Computed values

* NiPtPdCu (No. 216): DFT (PBEsol) (remark: doubtful: the cell is unstable against strain in DFT) elastic tensor component C$_{11}$ 196.5 GPa, elastic tensor component C$_{12}$ 224.8 GPa, elastic tensor component C$_{44}$ 130.2 GPa
* SrCaTi$_4$O$_8$ (No. 38): HSE06 hybrid DFT (remark: doubtful) calculated minimum direct band gap 0.745 eV
* AgAlO2 (Pna21): vdW-DF-C09 (remark: doubtful: it includes the strain energy of another functional's geometry) enthalpy of formation -1.98 eV atom⁻¹
* Ta$_2$CoNiSi$_2$ (No. 166): PET-OMat-S (machine-learned potential) atomic volume 15.4 A^3/atom
* MgPt$_4$Zn$_3$ (No. 139): SOGGA enthalpy of formation -0.62 eV atom⁻¹
* NbRh$_3$ (No. 194): DFT (PBEsol) atomic volume 14.2 A^3/atom; vs observed: NbRh3 (Pm-3m): volume 14.34 Å³/atom (diffraction)
* Zr2SOH2Br2 (Pm): mTASK CBM effective mass 1.94 m_0
* Y$_3$MnFeSb$_3$O$_{14}$ (No. 166): HSE06 hybrid DFT maximum local spin moment 4.575 μ_B